First-principles data

Crystal & Symmetry & Case & Theory & Remark & Result & measured \\
\hline
cubic W$_{3}$Te & No. 223 & - & r2SCAN-L & - & atomic volume 17.1 Å³/atom & - \\
tetragonal Mg$_{4}$ZnO$_{5}$ & No. 139 & under biaxial strain of -1.2% in the (001) plane & r²SCAN & - & strain perpendicular to the (001) plane 0.881 % & - \\
monoclinic HfZrV$_{10}$ & No. 12 & under biaxial strain of +1.6% in the (001) plane & LDA & - & density of states within about 0.4 eV of the Fermi energy 1.642 states/eV per atom & - \\
YAgNiB2C & I-4m2 & - & LAK & - & density of states within about 0.2 eV of the Fermi energy 0.445 states/eV per atom & - \\
orthorhombic TiVC & No. 65 & - & AM05 & doubtful: it includes the strain energy of another functional's geometry & E$_{f}$ -0.59 eV/atom & - \\
triclinic MgZnSi$_{2}$Sb$_{3}$P & No. 1 & +0.8% uniaxial deformation along [001] & PET-MAD-S 1.6+D3(BJ) (machine-learned potential) & without LO-TO splitting & highest Γ-point phonon frequency 429 cm^-1 & - \\
tetragonal Ta$_{2}$WNi & No. 123 & - & MS0 & - & atomic volume 15.3 Å³/atom & - \\
monoclinic YPb$_{2}$SbO$_{6}$ & No. 12 & under +1.5% shear between [001] and [010] & HSE06 & - & calculated E$_{gap}$ 3.38 eV & - \\
La2B2O4SeS & Cm & - & PBEsol & - & atomic volume 21.7 Å³/atom & - \\
monoclinic MgZn$_{4}$HgSe$_{4}$Te$_{2}$ & No. 8 & - & r²SCAN & - & mean Zn–neighbor distance (4 nearest neighbors) 2.532 angstrom; mean Hg–neighbor distance (4 nearest neighbors) 2.731 angstrom & - \\
Hg4Zn4S7Se & P3m1 & - & PBEsol & - & atomic volume 22.5 Å³/atom & - \\
hexagonal Ca$_{3}$SeC$_{3}$ & No. 187 & -2.25% uniaxial deformation along [0001] & SG4 & without LO-TO splitting & highest Γ-point phonon frequency 1735 cm^-1 & - \\
WRu2Zn & Fm-3m & at 7.5 GPa & r²SCAN & - & atomic volume 13.7 Å³/atom & - \\
hexagonal hafnium diboride & - & - & WC & - & minimum optical phonon frequency ω$_{min}$ at the Γ point (imaginary modes negative) 446.5 cm^-1 & - \\
cubic perovskite strontium metasilicate & - & +1.5% uniaxial deformation along [110] & TM & - & atomic volume 10.0 Å³/atom & unstrained SrSiO3 (C2/c): volume = 14.92 Å³/atom (293 K, diffraction) \\
tetragonal HfZrMoCo & No. 99 & at the lattice parameters of HfZrMoRh & MACE-MPA-0 (machine-learned potential) & - & minimum optical phonon frequency ω$_{min}$ at the Γ point (imaginary modes negative) 77.84 cm^-1 & - \\
tetragonal Ag$_{2}$ZnPbS$_{4}$ & No. 82 & - & PBE0-1/3 & - & calculated lowest direct bandgap 2.134 eV & - \\
monoclinic MgZnHfTiN$_{4}$ & No. 10 & - & PBEsol & - & E$_{f}$ -1.19 eV/atom & - \\
tetragonal Sc$_{4}$ZrRh & No. 123 & - & HSE06 & - & density of states within about 0.2 eV of the Fermi energy 0.799 states/eV per atom & - \\
tetragonal Ca$_{2}$PtSn & No. 123 & - & r2SCAN+SOC & - & E$_{f}$ -0.78 eV/atom & - \\
orthorhombic BeZn$_{3}$S$_{2}$Se$_{2}$ & No. 35 & under biaxial strain of +1% in the (001) plane & r²SCAN & - & strain energy per atom 1.243 meV/atom; mean in-plane normal stress in the tension-positive convention 1.000 GPa & - \\
orthorhombic CsKAuSb & No. 40 & - & PBEsol & - & atomic volume 37.0 Å³/atom & - \\
rhombohedral FrScSe$_{2}$ & No. 166 & - & PBEsol & without LO-TO splitting & highest Γ-point phonon frequency 262 cm^-1 & - \\
tetragonal VTaRh$_{6}$ & No. 123 & - & PET-MAD-S 1.6 (machine-learned potential) & without LO-TO splitting & highest Γ-point phonon frequency 243 cm^-1 & - \\